First-principles data

rhombohedral GeSi3 (R3m), pressure: 1 GPa / Tersoff (force field) (remark: without LO-TO splitting) / highest optical phonon frequency at Γ 525 1/cm [measured: Si0.75Ge0.25 (diamond-type random alloy, Fd-3m): highest zone-centre phonon 502 cm⁻¹ (film, 300 K, Raman scattering)]
monoclinic NbWMo2 (P2/m), (001) in-plane biaxial strain of +2% / DFT-PBE / V/N 16.7 Å3/atom
orthorhombic InGaSe2 (I222) / DFT-r2SCAN (remark: doubtful: the gap is so narrow that the bands may be inverted) / electron effective mass 0.42 m_e
Co3Pt2Cu3 (P4mm) / PET-OMat-S (machine-learned potential) / bulk modulus 172 GPa